{"compound": "CoVGe₂", "space_group": "P4/nmm", "system": "biaxial ε_∥ = -1%, (001) plane", "method": "HSE", "N(E) within ~0.2 eV of E_F [states/eV per atom]": 0.407, "E_strain [meV per atom]": 2.583, "half-trace of the in-plane stress tensor (compression negative) [GPa]": -3.432}
{"compound": "Zr₃W₂C₅", "space_group": "R3̄m", "method": "TM", "N(E) within ~0.2 eV of E_F [states/eV per atom]": 0.268}
{"compound": "B2 ZnLu", "space_group": "Pm3̄m", "system": "biaxial ε_∥ = -2.4%, (001) plane", "method": "r²SCAN", "N(E) within ~0.2 eV of E_F [states/eV per atom]": 0.652, "average band velocity magnitude at E_F [10⁵ m/s]": 4.938, "E_strain [meV per atom]": 7.980, "half-trace of the in-plane stress tensor (compression negative) [GPa]": -2.805}
{"compound": "Ru₂TiTa", "space_group": "Pmma", "system": "biaxial ε_∥ = +1.5%, (010) plane", "method": "OFR2", "N(E) within ~0.2 eV of E_F [states/eV per atom]": 0.634}
{"compound": "Sn₂IrRhBa", "space_group": "I4̄m2", "system": "biaxial ε_∥ = +1.2%, (100) plane", "method": "optB88-vdW", "N(E) within ~0.2 eV of E_F [states/eV per atom]": 0.425}
{"compound": "Pb₂Se₃", "space_group": "R3̄c", "method": "HSE", "N(E) within ~0.2 eV of E_F [states/eV per atom]": 0.648}
{"compound": "InV₂O₆", "space_group": "C2/m", "system": "biaxial ε_∥ = +2.25%, (001) plane", "method": "r²SCAN", "N(E) within ~0.2 eV of E_F [states/eV per atom]": 0.281, "DOS spin polarization near E_F [%]": 100, "highest spin moment of any atom [Bohr magnetons]": 0.554, "E_strain [meV per atom]": 10.79, "half-trace of the in-plane stress tensor (compression negative) [GPa]": 6.670}
{"compound": "CrCs₂ClBr₅", "space_group": "I4mm", "system": "biaxial ε_∥ = -1.2%, (001) plane", "method": "SOGGA", "N(E) within ~0.2 eV of E_F [states/eV per atom]": 0.948, "DOS spin polarization near E_F [%]": 78.60, "highest spin moment of any atom [Bohr magnetons]": 2.305, "E_strain [meV per atom]": 0.185, "half-trace of the in-plane stress tensor (compression negative) [GPa]": -0.174}
{"compound": "MnPt2Al", "space_group": "Cmmm", "method": "r²SCAN", "remark": "not the ground state", "N(E) within ~0.2 eV of E_F [states/eV per atom]": 0.265, "average band velocity magnitude at E_F [10⁵ m/s]": 7.382, "DOS spin polarization near E_F [%]": 14.09, "highest spin moment of any atom [Bohr magnetons]": 4.118, "orbital moment of the most magnetic element [Bohr magnetons]": 0.030}
{"compound": "AlPt₇", "space_group": "Fm3̄m", "system": "pressurized to 4 GPa", "method": "WC", "remark": "doubtful", "N(E) within ~0.2 eV of E_F [states/eV per atom]": 1.065}
{"compound": "GaPt₂Hg₂", "space_group": "Immm", "method": "mBEEF", "N(E) within ~0.2 eV of E_F [states/eV per atom]": 0.343}
{"compound": "TaZrHfS₆", "space_group": "R3", "system": "lattice fixed to that of HfZrTaSe₆", "method": "GGA-PBEsol", "N(E) within ~0.2 eV of E_F [states/eV per atom]": 0.534}
{"compound": "USiS", "space_group": "P4/nmm", "system": "biaxial ε_∥ = +0.8%, (001) plane", "method": "LDA", "N(E) within ~0.2 eV of E_F [states/eV per atom]": 1.682, "DOS spin polarization near E_F [%]": 52.70, "highest spin moment of any atom [Bohr magnetons]": 1.243, "E_strain [meV per atom]": 2.679, "half-trace of the in-plane stress tensor (compression negative) [GPa]": 2.826}
{"compound": "L10 CuAu", "method": "GW (G0W0 from PBE)", "N(E) within ~0.2 eV of E_F [states/eV per atom]": 0.293, "average band velocity magnitude at E_F [10⁵ m/s]": 10.44}
{"compound": "In₂PdPt₃", "space_group": "P4/mmm", "method": "MN12-SX", "N(E) within ~0.2 eV of E_F [states/eV per atom]": 0.344}
{"compound": "AlIn₄N₄Sb", "space_group": "R3m", "method": "r²SCAN", "N(E) within ~0.2 eV of E_F [states/eV per atom]": 0.135}
{"compound": "UGe₂", "space_group": "Cmmm", "system": "ε_biax = +4.5% in the (100) plane, all other strains zero", "method": "SOGGA11", "N(E) within ~0.2 eV of E_F [states/eV per atom]": 1.786, "DOS spin polarization near E_F [%]": 61.98, "highest spin moment of any atom [Bohr magnetons]": 1.656, "experiment": "unstrained UGe2 (orthorhombic, Cmmm): ordered moment 1.4 μB (for U, quoted from earlier experiment)"}
{"compound": "Ti3Mo2C2N3", "space_group": "R3m", "system": "at 12 GPa", "method": "r²SCAN", "N(E) within ~0.2 eV of E_F [states/eV per atom]": 0.402}
{"compound": "Cu₄TaMg", "space_group": "F4̄3m", "method": "optB88-vdW", "N(E) within ~0.2 eV of E_F [states/eV per atom]": 0.737}
{"compound": "TiTe₃", "space_group": "P2₁/m", "system": "under uniaxial strain of +3% in the [100] direction, other dimensions fixed", "method": "r2SCAN+D3(BJ)", "N(E) within ~0.2 eV of E_F [states/eV per atom]": 0.327, "uniaxial normal stress (compression negative) [GPa]": 1.834}
{"compound": "cubic double perovskite MoFeBa₂O₆", "system": "biaxial ε_∥ = -2.4%, (110) plane", "method": "rSCAN", "N(E) within ~0.2 eV of E_F [states/eV per atom]": 0.172, "DOS spin polarization near E_F [%]": -100, "highest spin moment of any atom [Bohr magnetons]": 3.878, "experiment": "MoFeBa2O6 (Fm-3m): ordered moment 4.1 μB (for Fe, give or take 0.1, at 10 K, by neutron diffraction, on a powder)"}
{"compound": "NiCo₂RuGe₂", "space_group": "P3m1", "system": "lattice fixed to that of RuCo₂NiSi₂", "method": "r²SCAN", "N(E) within ~0.2 eV of E_F [states/eV per atom]": 0.678, "DOS spin polarization near E_F [%]": -27.32, "highest spin moment of any atom [Bohr magnetons]": 0.965}
{"compound": "ReHgF₆", "space_group": "R3̄", "method": "GGA-PBEsol", "N(E) within ~0.2 eV of E_F [states/eV per atom]": 0.843, "DOS spin polarization near E_F [%]": 99.96, "highest spin moment of any atom [Bohr magnetons]": 0.842}
{"compound": "GaTlHf₄N₂", "space_group": "P6̄m2", "method": "optB88-vdW", "N(E) within ~0.2 eV of E_F [states/eV per atom]": 0.311}